Calculated properties

PBEsol run on Mg₃Cd₅S₇Te (#8) finished: V/N = 25.0 Å3/atom
PBEsol run on wurtzite manganese sulfide, at 3 gigapascals (remark: not the ground state) finished: V/N = 19.9 Å3/atom; vs observed: MnS (F-43m) at ambient pressure: volume 21.95 Å³/atom (diffraction)
PBE run on Zr4Co3As6P2 (P-4m2) finished: V/N = 16.8 Å3/atom
r2SCAN run on zinc-blende cadmium sulfide (#216), +2.25% [110]/[001] shear strain finished: electron band mass = 0.15 mₑ; vs observed: unstrained CdS (P63mc): electron mass 0.2 m_e (300 K)
r2SCAN run on Ti₄Si₃Ge (#10), under uniaxial strain of +4.5% in the [100] direction finished: V/N = 15.2 Å3/atom
rVV10 run on Bi4As2O3 (P-3m1) finished: formation energy per atom = -0.52 eV per atom
PET-MAD-S 1.6 (machine-learned potential) run on Cu₃Hg₄ (#139) finished: V/N = 17.7 Å3/atom
PET-OMat-S (machine-learned potential) run on PbLi₂GeS₃Se (#8), Cm ordered phase, 50% dissimilar pairs finished: V/N = 22.2 Å3/atom
SCAN+rVV10 run on ZrZnCu₂Se₄ (#121) finished: calculated bandgap = 0.98 eV
r²SCAN+rVV10 run on Ge2MnTe4 (R-3m) finished: electronic DOS in a window of about ±0.2 eV centered on the Fermi energy = 0.417 states/eV per atom, spin polarization near E_F = 59.36 %, maximum local spin moment = 3.896 μB
HSE06+D3 run on CI₃F₃Si (#12), at 1.5 gigapascals finished: calculated bandgap = 3.74 eV
HSE06 run on Bi₂CuFeAg₂O₈ (#81) finished: magnetic moment per atom = 0.21 μB per atom
PET-MAD-S 1.6 (machine-learned potential) run on InScN₂ (#166) finished: formation energy per atom = -1.08 eV per atom
PET-OMAD-S (machine-learned potential) run on Cu2CdSnSe4 (Fmm2) finished: V/N = 24.0 Å3/atom; vs observed: Cu2CdSnSe4 (I-42m): volume 24.26 Å³/atom (diffraction)
PET-OMat-S (machine-learned potential) run on Ti4CrMoFe2 (P4/mmm) finished: K_0 = 153 GPa
r²SCAN-L run on A15 niobium-tin (#223) finished: V/N = 18.7 Å3/atom; vs observed: volume 18.42 Å³/atom (diffraction)